- Li$_2$CaTa$_2$O$_7$ (space group I4/mmm): DFT (PBEsol) cell volume per atom 11.7 A^3/atom
- NbMoS3Se, sheet, -0.5% biaxial strain in its plane: AM05 (remark: doubtful) work function φ 5.88 eV
- MgCd2S2Se (space group P3m1): DFT (PBE) calculated smallest direct gap 1.398 eV
- MnFe$_6$Co (space group P4/mmm): PET-OMat-S (machine-learned potential) K$_0$ 164 GPa
- WMo$_6$ (space group Fmmm), +2.25% biaxial strain in the (001) plane, other dimensions held: DFT (PBEsol) nearest-neighbor distance averaged over all atoms 2.734 angstrom, shortest Mo–neighbor distance in the first coordination shell 2.732 angstrom, first-shell Mo bond distance (max.) 2.775 angstrom
- MgZnSi2O6 (space group Cm): MACE-MPA-0 (machine-learned potential) cell volume per atom 10.9 A^3/atom
- ScGaN2 (space group R-3m), on the lattice of ScAlN2: SevenNet-0 (machine-learned potential) G$_{Hill}$ 116.2 GPa, Young's modulus E in the Hill approximation 301.1 GPa, C$_{11}$ 406.5 GPa, C$_{12}$ 179.5 GPa, C$_{13}$ 150.6 GPa, C$_{33}$ 440.3 GPa
- TiVMn (space group Imma): MACE-MPA-0 (machine-learned potential) lowest zone-center optical phonon frequency (negative if imaginary) 136.5 1/cm
- chalcopyrite copper gallium diselenide, +1.6% biaxial strain in the (001) plane: DFT (PBEsol) energy relative to the unstrained structure 2.717 meV/atom, mean biaxial stress (tension positive) 1.287 GPa
- V$_5$B$_2$Si T2 phase, +2.4% uniaxial strain along [100]: WC density of states N(E) averaged over approximately E$_F$ ± 0.4 eV 0.494 states/eV per atom
- W4S3Se5 (space group Cm), -1.5% biaxial strain in the (100) plane: DFT-LDA harmonic mean of the directional hole effective masses 0.824 m_e
- B20 MnSi (space group P213), +1.6% uniaxial strain along [111], other dimensions held: DFT (PBE) net magnetic moment μ 0.46 μB per atom [observed: unstrained MnSi (cubic B20, P213): saturation moment per atom = 0.2 μB (single crystal, SQUID magnetometry)]
- Al$_2$PBi (space group P3m1): DFT (PBEsol) K$_0$ 56 GPa
- NbMo2ReS8 (niobium molybdenum rhenium sulfide), sheet: DFT (PBEsol) ionization potential 5.65 eV
- In$_3$Ga$_2$AlN$_6$ (space group Cm), -0.5% uniaxial strain along [001]: DFT (PBE) cell volume per atom 13.6 A^3/atom
- W$_6$PdZn (space group P4/mmm), -0.8% uniaxial strain along [110]: DFT (PBE) density of states N(E) averaged over approximately E$_F$ ± 0.2 eV 0.611 states/eV per atom, energy relative to the unstrained structure 0.606 meV/atom, stress along the uniaxial loading direction (positive for tension) -1.416 GPa
- MnCo (space group P$\bar{6}$m2): DFT (PBEsol) cell volume per atom 10.0 A^3/atom
- La2Ru3Fe3Si4 (space group P2/m), -1% uniaxial strain along [010]: DFT (PBE) cell volume per atom 15.9 A^3/atom
- β-Sn (space group I41/amd), +1% biaxial strain in the (001) plane: DFT (PBE) (remark: doubtful) energy relative to the unstrained structure 1.783 meV/atom
- Mg$_6$PAs$_3$ (space group R$\bar{3}$m): hybrid DFT (HSE06) calculated band gap 1.33 eV
- HfTiN$_2$ (space group P$\bar{6}$m2): MACE-MPA-0 (machine-learned potential) cell volume per atom 10.6 A^3/atom
- Na$_{14}$Ni$_2$O$_9$ (space group P$\bar{3}$): DFT (r2SCAN) net magnetic moment μ 0.16 μB per atom
- zircon-type lutetium phosphate: r2SCAN+rVV10 calculated band gap 6.91 eV [observed: band gap = 8.27 eV (approximate)]
- Cu2SbBr (space group P3m1): rSCAN (remark: doubtful: it includes the strain energy of another functional's geometry) formation enthalpy -0.06 eV atom⁻¹